Simulation summary

Formula & Symmetry & Case & Method & Calculated band gap [eV] & experimental value \\
\hline
ordered InAs0.5Sb0.5 & Pmm2, no. 25 & - & DFT (PBEsol) & 0.00 & InAs0.5Sb0.5 (alloy, zinc blende, F-43m): band gap = 0.11 eV (film, 5 K, magneto-infrared transmission) \\
Pb3Si5C4Ge4 & Pm, no. 6 & - & TPSS & 0.00 & - \\
Sn2ZrGeS4Se4 & C2, no. 5 & same cell size and shape as Sn2TiGeS4Se4 & GLLB-SC & 2.57 & - \\
TaMoS4 & P-6m2, no. 187 & biaxial ε_∥ = -0.5%, (0001) plane & PBE+D3(BJ) & 0.00 & - \\
Sr2WMoO6 & Fm-3m, no. 225 & - & DFT-LDA & 0.00 & - \\
GeSiN2O & Cm, no. 8 & biaxial ε_∥ = -2.4%, (001) plane & AM05 & 4.14 & - \\
Zn6SSe5 & P3m1 & - & DFT (PBEsol) & 1.30 & - \\
ordered SnS0.5Se0.5 & Pmm2, no. 25 & - & DFT (PBEsol) & 0.00 & - \\
LiZrNbAg & Pmm2 & +2% biaxial strain in the (100) plane, other dimensions held & PBEsol+D3(BJ)-ATM & 0.00 & - \\
MgZn3O4 & Pmm2 & -0.8% uniaxial strain along [100] & DFT (PBE) & 1.16 & Mg0.25Zn0.75O (alloy, wurtzite, P63mc): band gap = 3.8 eV (film, 300 K, optical absorption) \\
Rb2TiCl4Br2 & Imm2, no. 44 & - & HSEsol & 2.67 & - \\
ordered Ge0.5Si0.5O2 & Cmmm, no. 65 & under uniaxial strain of +2.4% in the [001] direction, other dimensions fixed & GW (G₀W₀@PBE) & 5.00 & - \\
Si3Ge3N8 & Pm & +0.75% biaxial strain in the (010) plane & HSE06@PBE & 4.54 & - \\
ordered MoS0.5Se1.5 & - & two-dimensional structure, uniaxial Δa/a_0 = +2%, with a the shortest lattice vector & HSE06 hybrid DFT & 1.91 & - \\
ZrO2 & P42/nmc & -1.5% biaxial strain in the (001) plane & HSE06 hybrid DFT & 5.81 & unstrained ZrO2 (tetragonal, P42/nmc): band gap = 5.8 eV \\
Ca3Ru2 & P4132, no. 213 & - & DFT (PBEsol) & 0.00 & - \\